Formula; Space group; Case; Method; Result; measured
o-HfO2(1 0 0) surface; Pca21; 5.3 Å film; PBE; electron affinity (EA) 3.1 eV; HfO2 (phase not stated): electron affinity 2.7 eV
AlGa5P6; Cm; (010) surface, 11.7 Å film; PBEsol; electron affinity (EA) 4.2 eV; -
WTaS2Se2; P-6m2; -; PBE+D3(BJ); heat of formation -0.9 eV per atom; -
In3PAs2; I-4m2; under -1.5% of biaxial strain in the (001) plane; revPBE; "theoretical widest band gap in the vicinity of the Fermi level 0.239 eV; theoretical gap between the highest occupied and lowest unoccupied levels 0.239 eV"; unstrained In3PAs2 (alloy, F-43m): band gap 0.7 eV (0 K, transmission edge and photoluminescence)